Calculated properties

compound & symmetry & case & expt. & functional & remark & result \\
\hline
Sc$_{4}$Al$_{2}$As$_{5}$Se & P1 & - & - & DFT (r2SCAN) & - & density of states within about 0.4 eV of the Fermi level 0.340 states/eV per atom; shear modulus (Hill average) 45.13 GPa; Young's modulus (Hill average) 113.2 GPa; highest zone-centre vibration of the computed cell 296.0 cm⁻¹; energy of mixing from Sc6As5Se and Al6As5Se in the C2/m structure 86.95 meV/atom; Poisson's ratio (Hill average) 0.254 \\
KNaPH (11-20) surface & P3m1 & thickness t = 9.9 Å & - & DFT (r2SCAN) & - & surface energy 0.45 J/m² \\
alpha-quartz SiO2 & P3221 & - & volume 12.55 Å³/atom (diffraction) & DFT (PBEsol) & - & volume 12.9 Å³ per atom \\
MoSeTe & - & P substituting for Te in a sheet, 1 in 12 & - & DFT (PBEsol) & doubtful & ionization potential 5.00 eV \\
TiGe$_{3}$O$_{8}$ & P2/m & neutral point defect Va$_\text{Ti}$, cell size N$_{atoms}$ = 48 & - & DFT (PBEsol) & doubtful: the moment doesn't fit the electron count, so bands are partly filled on this k-mesh & calculated widest gap near the Fermi level 2.180 eV; calculated gap between filled and empty levels 0.000 eV \\
Sr$_{4}$Ca$_{4}$Si$_{3}$Ge & I4mm & - & - & optPBE-vdW & - & hole mass (harmonic mean over directions) 0.337 m_e; shear modulus (Hill average) 19.83 GPa; Young's modulus (Hill average) 49.62 GPa; highest zone-centre vibration of the computed cell 247.9 cm⁻¹; energy of mixing from SrCaGe and SrCaSi in the P4/nmm structure 0.123 meV/atom; Poisson's ratio (Hill average) 0.251 \\
alpha-CuI$_{2}$O$_{6}$ & - & point defect N$_\text{O}$ (site 3 of 6), 1 of 24 replaced & - & DFT (r2SCAN) & - & net spin moment of the cell 5 μB; largest spin moment on one atom 0.795 μB \\
SrCuO6I & P312 & neutral O interstitial, 27-atom cell, from the pure elements & - & DFT (PBEsol) & doubtful: two programs disagree under PBEsol & defect formation energy 1.24 eV \\